When LiNiVO4 (Imma) (temperature: 300) is calculated with Boltzmann equation in PET-OMat, on a structure that the potential relaxed and DFT didn't, the mean frequency-normalised phonon linewidth at room temperature from MLIP-based Boltzmann transport is 3.33 %, the proportion of lattice thermal conductivity due to interband phonon tunnelling at room temperature (Boltzmann transport, machine-learned interatomic potential) is 8.15 %, the relative weight of the four-phonon channel in the scattering of phonons that carry heat, from MLIP-based Boltzmann transport at room temperature is 8.4 % and the mean free path above which phonons carry half of the heat at room temperature (Boltzmann transport, machine-learned potential) is 20.8 nm.
When Sc5SiTe4 (R-3m) is calculated with r²SCAN+rVV10, the formation energy is -1.27 eV/atom.
When the Ti-Pd compound Ti2Pd3 (Cmcm) is calculated with r²SCAN, from the Fermi surface, the ⟨ħω_p⟩ is 3.01 eV.
We ran DFT (r2SCAN) on the (10-2) surface of AcHg2O (P21/m) and found that its surface energy σ is 0.61 J/m^2.
We ran DFT (r2SCAN) on the titanium palladium germanide TiPdGe (P-62m) and found that its magnetic moment per atom is 0.00 μB per atom.
When the copper tantalum oxide Cu2Ta4O11 (C2/c) is calculated with AMSET without the carriers' screening of phonons (r²SCAN's bands fitted to HSE06's, with spin-orbit coupling), the POP share of the total hole scattering rate at 900 K (pure crystal) is 99 %, the p-type power factor anisotropy at 900 K (AMSET, best-axis peak over worst-axis value at the same doping) is 27.8, the maximum p-type power factor along the best axis at 900 K from AMSET is 3.4 μW/(cm K²), the p-type conductivity at p = 10¹⁹ cm⁻³ and 900 K (AMSET) is 1 S/cm and the AMSET carrier mobility at a p-type doping level of 10¹⁹ cm⁻³ and T = 900 K is 1 cm² V⁻¹ s⁻¹.
We ran r²SCAN+U on the lead manganese vanadium oxide Pb3Mn5V2O16 (P-3m1) (remark: the magnetic order is undecided) and found that its magnetic moment per atom is 0.73 μB per atom.
When the lanthanum tantalum oxide LaTa2O6 (C2/m) is calculated with DFT (r2SCAN), the magnetic moment per atom is 0.00 μB per atom.
When the sodium bismuth oxide Na2Bi4O7 (C2/c) is calculated with r²SCAN+rVV10, the magnetic moment per atom is 0.00 μB per atom.
When the bismuth indium sulfide BiInS3 (Pnma) is calculated with vdW-DF-cx, the computed E_g (direct) is 1.55 eV. Experiment gives BiInS3 (Pnma) a band gap of 1.3 eV (film, 500 nm, optical absorption).
When the sodium zinc tin oxide Na2ZnSnO4 (P2/m) is calculated with DFT (r2SCAN), the compression modulus is 111 GPa.
We ran DFT (r2SCAN) on the aluminum tin oxide Al2SnO5 (P-1) and found that its ion-clamped dielectric constant (r²SCAN) is 3.48.
When the magnesium indium selenide Mg2In2Se5 (P-3m1) is calculated with DFT (r2SCAN), the magnetic moment per atom is 0.00 μB per atom.
We ran DFT (r2SCAN) on Mg3Ta2O8 (I41/a) (remark: without LO-TO splitting) and found that its highest phonon wavenumber at q = 0 (without LO–TO splitting) is 891 1/cm.
When CsGaS2-mC16 (C2/c) is calculated with TASK, the computed bandgap is 4.66 eV.
We ran r²SCAN+rVV10 on hexagonal CdTe and found that its compression modulus is 42 GPa. As measured, CdTe (zincblende, F-43m) has a bulk modulus of 42 GPa.